Task: estimate the BLYP result for spinel ZnCr2O4.
Answer: high-frequency relative permittivity 5.93

Task: estimate the revPBE result for AgPd(IO3)3 [P-1] (remark: it relaxed far from the starting structure).
Answer: lattice parameter along the a axis 7.852 Å, b-axis length 9.373 Å, unit cell dimension c 8.723 Å, α 63.92 °, lattice parameter β 80.19 ° and unit cell angle ∠(a, b) 87.86 °

Q: What does SCAN give for Tl2Hg3Se4 [C2/c]?
A: The lattice parameter along the a axis is 12.249 Å, the b-axis length is 6.895 Å, the unit cell dimension c is 13.756 Å and the lattice parameter β is 115.99 °.

Task: estimate the B3LYP result for zircon-type ZrSiO4.
Answer: bulk modulus K 217 GPa
In experiments on it, the bulk modulus is 227.98 GPa (zircon, single crystal, 298 K, adiabatic, Hill average from single-crystal elastic constants, ultrasonic pulse).

Task: estimate the r²SCAN result for X2-Y2SiO5 [C2/c] (remark: of the electrons alone, at long wavelengths).
Answer: index of refraction (n) 1.81 and birefringence 0.0278
Experimentally, it has a refractive index of 1.8 (at 420 nm, at emission peak wavelength).

Task: estimate the r²SCAN0 result for GdAlO3 perovskite [Pnma].
Answer: bulk modulus K 214 GPa
In the lab, GdAlO3 (Pnma) shows a bulk modulus of 191 GPa (orthorhombic perovskite, single crystal, single-crystal XRD).

Task: estimate the BLYP result for KAsSe2 [Cc].
Answer: volume per atom 37.9 Å3/atom
As measured, KAsSe2 (P1) has a volume of 30.79 Å³/atom (diffraction).

Task: estimate the r²SCAN result for EuPO4 [P21/c].
Answer: volume per atom 11.9 Å3/atom
In the lab, EuPO4 (P21/c) shows a volume of 11.57 Å³/atom (diffraction).

Q: What does RPBE give for CuSO4·5H2O [P-1] (remark: it relaxed far from the starting structure)?
A: The μ_spin(Cu) is 0.69 Bohr magnetons.

Task: estimate the r²SCAN+D3 result for UN [Fm-3m] (remark: in its own antiferromagnetic order).
Answer: net spin moment 0.00 μB/atom

Task: estimate the rVV10 result for 1T-TiSe2 [P-3m1].
Answer: volume per atom 22.6 Å3/atom
As measured, it has a volume of 21.80 Å³/atom (diffraction).

Task: estimate the r²SCANh result for Sr3Cu2Sc2O5S2 [I4/mmm].
Answer: calculated bandgap energy 3.02 eV
Measurements on it find an optical gap of 3.1 eV (polycrystal, direct, bulk sample).

Q: What does rVV10 give for defect chalcopyrite HgGa2S4 [I-4]?
A: The lattice parameter along the a axis is 5.613 Å and the unit cell dimension c is 10.377 Å.
In experiments on it, a = 5.507, c = 10.23 Å (tetragonal).

Q: What does BLYP give for C-type La2O3?
A: The volume per atom is 19.2 Å3/atom.
When La2O3 (Ia-3) is measured, the volume is 18.62 Å³/atom (diffraction).

Task: estimate the RPBE result for filled skutterudite LaRu4Sb12.
Answer: elastic stiffness coefficient c33 177 GPa, elastic stiffness coefficient c44 37.7 GPa and elastic stiffness coefficient c66 37.7 GPa

Q: What does revPBE give for YbTe [Fm-3m]?
A: The lattice parameter along the a axis is 6.383 Å.
When YbTe (Fm-3m) is measured, a = 6.353 Å (NaCl type).

Q: What does rev-vdW-DF2 give for Mo2S3 [P21/m]?
A: The net spin moment is 0.00 μB/atom.

Task: estimate the PBE result for Th2Se5 [Pbcn].
Answer: volume per atom 24.7 Å3/atom
As measured, it has a volume of 24.07 Å³/atom (diffraction).

Task: estimate the revPBE result for Tl3AsSe3 [R3m] (remark: it relaxed far from the starting structure).
Answer: volume per atom 36.8 Å3/atom
Measurements on Tl3AsSe3 (R3m) find a volume of 28.50 Å³/atom (diffraction).

Q: What does revPBE give for Cs3As [P63cm]?
A: The volume per atom is 54.7 Å3/atom.
In the lab, Cs3As (P63cm) shows a volume of 46.77 Å³/atom (293 K, diffraction).

Task: estimate the PBEsol result for brucite (Mg(OH)2).
Answer: lattice parameter along the a axis 3.151 Å and unit cell dimension c 4.579 Å
When it is measured, a = 3.147, c = 4.769 Å (brucite, 299 K, X-ray diffraction).

Task: estimate the r²SCANh result for millerite (NiS).
Answer: enthalpy of formation -0.55 eV per atom
When it is measured, the formation enthalpy is -0.425 eV/atom (millerite, 298.15 K).

Q: What does r²SCAN+D3 give for wolframite InTaO4?
A: The volume per atom is 12.0 Å3/atom.
In experiments on it, the volume is 11.98 Å³/atom (diffraction).

Q: What does optB86b-vdW give for Ni2Mo3O8 [P63mc]?
A: The lattice parameter along the a axis is 5.738 Å and the unit cell dimension c is 9.880 Å.
Measurements on it find a = 5.757, c = 9.88 Å (300 K, powder diffraction).